First-principles data

Ag5CoSn2 in R3m
functional: r²SCAN
DOS near E_F (about ±0.2 eV): 0.304 states/eV per atom
electron spin polarization in an energy window around E_F: -26.33 %
highest spin moment of any atom: 1.807 μ_B

CrRh2Pb in I4/mmm, +1% biaxial strain in the (001) plane
functional: GGA-PBEsol
reflectivity R(λ = 589 nm): 64.40 %
optical constant n at 589 nm: 3.522
optical extinction coefficient at a wavelength of 589 nm: 4.373
optical constant n at 193 nm: 1.624
optical extinction coefficient at a wavelength of 193 nm: 1.924

ordered Sc0.6In0.4N in Immm
functional: GGA-PBEsol
frequency of the lowest Γ-point optical mode (negative values denote imaginary frequencies): 110.0 cm^-1

Ba3Ga2Ge2 in Immm
functional: OFR2
DOS near E_F (about ±0.2 eV): 0.360 states/eV per atom

TiPt7 in I4/mmm
functional: r²SCAN
DOS near E_F (about ±0.2 eV): 0.887 states/eV per atom

CaPdGe in P21/c
functional: MACE-MPA-0 (machine-learned potential)
incompressibility: 57 GPa

C2N4O4S3 in C2/c
functional: PBE0
theoretical energy gap: 3.50 eV

LaCrH6 in R-3m
functional: BLYP
remark: doubtful: it relaxed to a cell whose proportions differ from the given one's by over 8%
formation energy: -0.20 eV per atom

BeAg2SnS4 in I-42m
functional: PET-MAD-S 1.6 (machine-learned potential)
G_H: 23.14 GPa
Hill-averaged Young's modulus: 61.68 GPa
c11: 74.51 GPa
c12: 55.17 GPa
c13: 48.45 GPa
c33: 103.3 GPa

Mo3Co2NiSi3 in P3m1
functional: r²SCAN
DOS near E_F (about ±0.2 eV): 0.533 states/eV per atom

HfPtS3Te in P3m1, +1.5% uniaxial strain along [0001]
functional: r2SCAN+rVV10
V/N: 23.2 Å^3/atom

CuAg3 in Pm-3m
functional: r²SCAN
formation energy: 0.08 eV per atom

W2Ru5Al in Amm2
functional: GGA-PBEsol
frequency of the lowest Γ-point optical mode (negative values denote imaginary frequencies): 83.68 cm^-1

AgYPo2 in Fd-3m
functional: PET-MAD-S 1.6 (machine-learned potential)
formation energy: -0.71 eV per atom

Mn3Sn in P6_3/mmc
functional: DFT-LDA
DOS near E_F (about ±0.2 eV): 1.421 states/eV per atom
electron spin polarization in an energy window around E_F: 66.02 %
highest spin moment of any atom: 1.365 μ_B
magnetocrystalline anisotropy energy (MAE, easy axis positive): -0.139 meV atom⁻¹
uniaxial magnetocrystalline anisotropy constant K_u (positive for easy axis): -1.751 MJ/m³
orbital magnetic moment of the most magnetic element: 0.006 μ_B
experiment: ordered moment 3 μB (for Mn, by neutron diffraction)

XA-type Fe2CoSi
functional: PBEsol+SOC
theoretical energy gap: 0.00 eV